According to PET-OMat-S (machine-learned potential), Ag [Fm-3m] has a compression modulus of 88 GPa. Experiment gives it a bulk modulus of 105 GPa (adiabatic).
At the GFN1-xTB (tight binding) level, B5P3AsSb [R3m] shows a compression modulus of 154 GPa.
At the r²SCAN level, SiGe [No. 194] shows a compression modulus of 81 GPa.
According to GGA-PBEsol, beta-MgPd3 has a compression modulus of 152 GPa.
At the PET-OMat-S+D3(BJ) (machine-learned potential) level, LuScB2S6 [R-3] shows a compression modulus of 75 GPa.
At the GGA-PBEsol level, Cu [No. 225] shows a compression modulus of 166 GPa. In experiments on it, the bulk modulus is 140 GPa (fcc).
According to PET-OMat-S (machine-learned potential), vanadium cobalt silicide (VCo3Si8) [No. 65] (remark: doubtful: it relaxed to a cell whose proportions differ from the given one's by over 8%) has a compression modulus of 150 GPa.
At the GGA-PBEsol level, Al4As3Sb [Pmm2] shows a compression modulus of 67 GPa.
At the GGA-PBEsol level, yttrium indium oxide (YInO3) [No. 155] shows a compression modulus of 157 GPa.
At the PET-MAD-S 1.6 (machine-learned potential) level, MgZn2S2Se [P3m1] shows a compression modulus of 64 GPa.
According to PET-OMat-S (machine-learned potential), Ca2SnPI3 [No. 123] has a compression modulus of 32 GPa.
At the PET-OMat-S (machine-learned potential) level, Ca3Fe2O6 [I4/mmm] shows a compression modulus of 118 GPa.
At the PET-OMAD-S (machine-learned potential) level, calcium boride (CaB6) [No. 221] (in the LaB6 lattice) shows a compression modulus of 123 GPa. When unstrained CaB6 (Pm-3m) is measured, the bulk modulus is 170 GPa (powder, synchrotron XRD in a diamond anvil cell at room temperature).
According to MACE-MPA-0+D3(BJ) (machine-learned potential), Ba2YBiO6 [P4/mmm] has a compression modulus of 112 GPa.
According to r2SCAN+rVV10, the W-Ru-Al compound WRu2Al [No. 225] has a compression modulus of 283 GPa.
According to r²SCAN, AlIn3N4 [Pm-3m] (on the lattice of ScIn3N4) has a compression modulus of 156 GPa.